First-principles data

DFT-LDA predicts that Ca3SeTe2 in Immm, no. 71 has an energy of formation of -1.8 eV per atom.
PET-OMAD-S+D3(BJ) (machine-learned potential) gives In3Ga2Al2P7 in R3m, no. 160 an energy of formation of -0.3 eV per atom.
GGA-PBEsol gives Al4P3N in R3m, no. 160 an energy of formation of -0.6 eV per atom.
optPBE-vdW gives NaFePb2O6 in R3, no. 146 (remark: doubtful) an energy of formation of -1.3 eV per atom.
MS-B86bl gives Na2ScSbTe4 in P2/m, no. 10 an energy of formation of -0.9 eV per atom.
r²SCAN+D3(BJ)-ATM predicts that MgLiVO4 in Cmcm has an energy of formation of -2.8 eV per atom.
DFT-LDA predicts that BaMgZn in P4/nmm (remark: doubtful: it includes the strain energy of another functional's geometry) has an energy of formation of -0.1 eV per atom.
r2SCAN meta-GGA predicts that YSbO4 in I4_1/amd, no. 141 has an energy of formation of -2.5 eV per atom.
HSE06 hybrid DFT gives La6Cu2SiGeSe14 in P3, no. 143 an energy of formation of -1.6 eV per atom.
r2SCAN meta-GGA predicts that TaMoRhPt in Pmmm, no. 47 has an energy of formation of -0.5 eV per atom.
GGA-PBEsol gives CuPtSb in F-43m, no. 216 an energy of formation of -0.2 eV per atom.
PET-MAD-S 1.6 (machine-learned potential) predicts that ZnTaN2 in I4_1/amd, no. 141 has an energy of formation of -0.7 eV per atom.
LAK predicts that NbRh3Cd2 in P4/mmm, no. 123 (remark: doubtful: it includes the strain energy of another functional's geometry) has an energy of formation of -0.3 eV per atom.
SevenNet-0+D3(BJ) (machine-learned potential) predicts that In2O3 in C2/m, no. 12 has an energy of formation of -1.6 eV per atom. Measurements on In2O3 (Ia-3) find a formation enthalpy of -925.8 kJ/mol (298 K, Kubaschewski thermochemical tables).
SCAN+rVV10 predicts that AgCu2SbTe4 in I-42m, no. 121 (remark: doubtful: it includes the strain energy of another functional's geometry) has an energy of formation of 0.0 eV per atom.
DFT-LDA gives TaReS2Se2 in P3m1, no. 156 (remark: doubtful: it includes the strain energy of another functional's geometry) an energy of formation of -0.7 eV per atom.
GAM predicts that Na2Li3InO4 in C2 (remark: doubtful: it includes the strain energy of another functional's geometry) has an energy of formation of -1.3 eV per atom.
GGA-PBEsol gives Li4Al4Si3Ge in P-43m an energy of formation of -0.2 eV per atom.
HSE06 hybrid DFT predicts that ScPtAgIn in F-43m has an energy of formation of -0.8 eV per atom.
RPA@r²SCAN predicts that NaCdPO4 in I-4, no. 82 has an energy of formation of -2.2 eV per atom.
HSE06 hybrid DFT gives MgScTa in I4mm, no. 107 an energy of formation of 0.1 eV per atom.
PET-MAD-S 1.6 (machine-learned potential) gives Sc3AuZn3Si2 in P-62m, no. 189 an energy of formation of -0.7 eV per atom.
PET-OMAD-S (machine-learned potential) gives GaAl3P3As in Pm an energy of formation of -0.5 eV per atom.
HSE06 hybrid DFT predicts that CoPb2 in I4/mcm, no. 140 has an energy of formation of 0.5 eV per atom.